Calculated properties

Formula & Symmetry & System & experiment & Method & Result \\
\hline
LiPt$_7$ & Fm$\bar{3}$m & - & - & PBEsol & ΔE$_f$ -0.25 eV atom⁻¹ \\
zinc blende gallium(III) phosphide & - & ε$_{biax}$ = -0.75% in the (001) plane & unstrained GaP (cubic -43m, F-43m): density = 4130 kg/m³, or 4.13 g/cm³ & PBEsol & density 4.192 g/cm3; average distance from each atom to its closest neighbor 2.349 Å; d$_{min}$(P–first shell) 2.349 Å; longest center-to-vertex distance in the P coordination polyhedron 2.349 Å; lattice strain perpendicular to the (001) planes 0.666 % \\
tetragonal strontium dicarbide & - & ε_[110] = -1%, uniaxial & - & PBE0@PBE & calculated smallest direct gap 4.460 eV \\
stannite Cu2ZnGeSe4 & I-42m & - & - & PBEsol & bulk modulus B 70 GPa \\
h-scandium mononitride & P6$_3$/mmc & - & ScN (Fm-3m): band gap = 0.9 eV & BLYP & calculated band-gap energy 0.54 eV \\
ZnTe & F-43m & at 0.5 GPa & ZnTe (F-43m) at ambient pressure: a = 6.104 Å (300 K); ZnTe (zincblende, F-43m) at ambient pressure: density = 5.7 g/cm³ & PBEsol & a-axis lattice constant 6.050 Å; density 5.790 g/cm3; average distance from each atom to its closest neighbor 2.620 Å; d$_{min}$(Zn–first shell) 2.620 Å; longest center-to-vertex distance in the Zn coordination polyhedron 2.620 Å; volumetric strain -0.933 % \\
NaN3 & R-3m & - & - & PET-MAD-S 1.6 (machine-learned potential) & elastic stiffness c11 36.05 GPa; elastic stiffness c12 12.37 GPa; elastic stiffness c13 21.33 GPa; elastic stiffness c33 102.1 GPa; elastic stiffness c44 0.15 GPa \\
MoO$_8$Sr$_2$W & I$\bar{4}$ & - & - & PBE & ΔE$_f$ -2.62 eV atom⁻¹ \\
InN$_2$Sc & P$\bar{4}$m2 & - & - & PET-OMAD-S (machine-learned potential) & lowest optical phonon frequency at Γ (imaginary shown as negative) 154.8 cm⁻¹ \\
Al2PSb & R-3m & - & - & PET-OMat-S (machine-learned potential) & volume per atom 19.8 Å^3/atom \\
epsilon-dititanium nitride & P4$_2$/mnm & - & - & r2SCAN & near-Fermi-level density of states (DOS, window half-width ≈ 0.2 eV) 0.454 states/eV per atom; isotropically averaged Drude plasma energy 3.967 eV; unscreened plasma energy in the basal plane 3.179 eV; Drude ħω_p (c-axis component) 5.196 eV; ρ × λ (directional average) 12.74 10⁻¹⁶ Ω m²; product of resistivity and electron mean free path in the ab plane 20.08 10⁻¹⁶ Ω m² \\
AsGa$_2$N & P$\bar{4}$m2 & - & - & PBEsol & G$_H$ 49.67 GPa; E$_{VRH}$ 128.8 GPa; highest Gamma-point phonon wavenumber of the calculated cell 457.2 cm⁻¹; GaAs–GaN mixing energy (F$\bar{4}$3m endmembers as reference) 321.5 meV per atom; VRH Poisson's ratio 0.297; polycrystalline longitudinal sound velocity 5.454 km/s \\
NaNS3 & R-3c & - & - & PBEsol & bulk modulus B 21 GPa \\
antifluorite potassium selenide & - & - & - & PBEsol & G$_H$ 8.77 GPa; E$_{VRH}$ 22.54 GPa; elastic stiffness c11 30.86 GPa; elastic stiffness c12 10.81 GPa; elastic stiffness c44 8.02 GPa \\
γ-titanium aluminide & - & +3% biaxial strain parallel to (001), zero out-of-plane strain & unstrained TiAl (phase not stated): resistivity = 48.5 μΩ cm (fused sample) & PBEsol & lowest optical phonon frequency at Γ (imaginary shown as negative) 254.0 cm⁻¹; basal-plane resistivity due to electron-phonon scattering at 300 K 19.40 uOhm cm; phonon-limited electrical resistivity ρ$_c$ at 300 K 32.98 uOhm cm; electron-phonon coupling parameter 0.441; electron mean free path λ (300 K) 4.659 nm \\
rutile germania & P4$_2$/mnm & ε$_{biax}$ = +0.75% in the (001) plane & - & PET-OMat-S+D3(BJ) (machine-learned potential) & energy difference ΔE with respect to the unstrained lattice 1.122 meV per atom; half-trace of the in-plane stress tensor (compression negative) 2.452 GPa \\
zinc blende indium(III) phosphide & - & ε_[001] = -1.5%, uniaxial & unstrained InP (zincblende, F-43m): band gap = 1.34 eV (298 K, direct) & PBE0@PBE & calculated smallest direct gap 1.943 eV \\
CaF2-type platinum dialuminide & - & +4.5% biaxial strain parallel to (110), zero out-of-plane strain & unstrained PtAl2 (Fm-3m): band gap = 0 eV (a metal, no gap) & PBEsol & calculated band-gap energy 0.00 eV \\
AlB$_2$PSb$_2$ & I$\bar{4}$m2 & - & - & rSCAN & near-Fermi-level density of states (DOS, window half-width ≈ 0.2 eV) 0.165 states/eV per atom \\
marcasite iron(II) disulfide & Pnnm & under 10 GPa pressure & - & PBEsol & hole effective mass (harmonic mean over directions) 0.649 m_0 \\
NbO & Pm-3m & - & volume = 12.44 Å³/atom (diffraction) & SCAN & volume per atom 12.7 Å^3/atom \\
AlAsBN & R3m & ε$_{biax}$ = +1.6% in the (10$\bar{1}$0) plane & - & PBEsol & lowest optical phonon frequency at Γ (imaginary shown as negative) 153.8 cm⁻¹ \\
As$_4$La$_3$Sc & Pm$\bar{3}$m & - & - & PBEsol & ΔE$_f$ -1.40 eV atom⁻¹ \\
3C-silicon carbide & - & ε_[110] = +2%, uniaxial & unstrained SiC (F-43m): volume = 10.35 Å³/atom (diffraction) & PBEsol & volume per atom 10.5 Å^3/atom \\
cubic cadmium telluride & - & ε$_{biax}$ = -2% in the (001) plane & unstrained CdTe (zincblende, F-43m): bulk modulus = 42 GPa & PBEsol & bulk modulus B 44 GPa \\
HfNNb & P4/nmm & - & - & PBE & near-Fermi-level density of states (DOS, window half-width ≈ 0.2 eV) 0.520 states/eV per atom \\
Cu3Au-type Pd$_3$Sn & - & - & - & HSE06 & calculated band-gap energy 0.00 eV \\
indium & I4/mmm & - & - & PBE+D3 & product of resistivity and electron mean free path in the ab plane 7.002 10⁻¹⁶ Ω m²; ρλ figure of merit for c-axis transport 7.765 10⁻¹⁶ Ω m² \\
CsLaS$_2$ & R$\bar{3}$m & - & - & PET-OMAD-S (machine-learned potential) & G$_H$ 17.47 GPa; E$_{VRH}$ 45.55 GPa; elastic stiffness c11 61.61 GPa; elastic stiffness c12 25.05 GPa; elastic stiffness c13 26.01 GPa; elastic stiffness c33 71.84 GPa \\
MgO$_2$Zn & R3m & uniaxial [11$\bar{2}$0] strain of +2.25%, laterally clamped & MgO2Zn (alloy, P63mc): band gap = 4.5 eV (film) & PBE+D3 & calculated band-gap energy 1.47 eV \\
CsS$_2$ & I4/mmm & - & - & r2SCAN & volume per atom 35.5 Å^3/atom \\
ClCs$_4$I$_3$ & Im$\bar{3}$m & - & - & LDA & S-wave velocity of the polycrystalline material 1.466 km/s; Debye characteristic temperature from elastic data 141.4 K \\